Computed values

[PET-OMat-S (machine-learned potential)] Ba4TiCoO8 (space group Cmmm): bulk modulus = 88 GPa
[SOGGA] Sb2Te2SeS (space group P-1, #2): bulk modulus = 24 GPa
[DFT-PBEsol] Au4Ag (space group I4/m, #87): bulk modulus = 163 GPa
[DFT-HSE06] Ta2O5 (space group C2/m): bulk modulus = 73 GPa
[DFT-PBEsol] Na2TaBiO6 (space group R3, #146): bulk modulus = 129 GPa
[PET-OMat-S (machine-learned potential)] BaNiAuP (space group P4/nmm, #129): bulk modulus = 63 GPa
[DFT-PBEsol] Ca2Pd2Cu (space group Fdd2): bulk modulus = 66 GPa
[PET-OMAD-S (machine-learned potential)] SrGaN (space group P4/nmm, #129): bulk modulus = 69 GPa
[PET-OMAD-S (machine-learned potential)] Ga5N3S3 (space group Pmm2, #25): bulk modulus = 101 GPa
[MACE-MPA-0 (machine-learned potential)] Mn4AuC2As (space group P-6m2, #187): bulk modulus = 91 GPa
[PET-OMat-S (machine-learned potential)] MgScHf (space group P4/nmm, #129): bulk modulus = 58 GPa
[DFT-r2SCAN] Mo2Co3RhCu2 (space group C222, #21): bulk modulus = 258 GPa
[DFT-r2SCAN] manganese tetraboride (MnB4) (space group Pnnm, #58): bulk modulus = 282 GPa [observed: MnB4 (monoclinic, Peierls-distorted, P21/c): bulk modulus = 254 GPa (synchrotron powder X-ray diffraction in diamond anvil cell)]
[DFT-r2SCAN] Cs2AgPbCl6 (space group Fm-3m, #225): bulk modulus = 31 GPa
[DFT-PBEsol] Fe5Pd (space group P2/m, #10): bulk modulus = 200 GPa
[DFT-HSE06] YAgIn5 (space group P4/mmm, #123): bulk modulus = 56 GPa
[MACE-MPA-0 (machine-learned potential)] GaAl2As3 (space group Cmc21, #36): bulk modulus = 78 GPa
[DFT-PBEsol] PbCdSn2Te4 (space group C2/m, #12): bulk modulus = 48 GPa
[PET-MAD-S 1.6+D3(BJ) (machine-learned potential)] InGa3TeSe2S (space group Pm, #6): bulk modulus = 31 GPa
[DFT-PBEsol] La6P5S (space group C2/m): bulk modulus = 81 GPa
[MACE-MPA-0+D3(BJ) (machine-learned potential)] Mg2Zn3S4Se (space group Imm2, #44): bulk modulus = 67 GPa
[HISS] La2RuNi3Si4 (space group P-4m2, #115): bulk modulus = 137 GPa
[DFT-PBEsol] Fe6Cr2MoMn3 (space group Immm, #71): bulk modulus = 247 GPa
[rev-vdW-DF2] PbGeSe2 (space group Cm, #8): bulk modulus = 27 GPa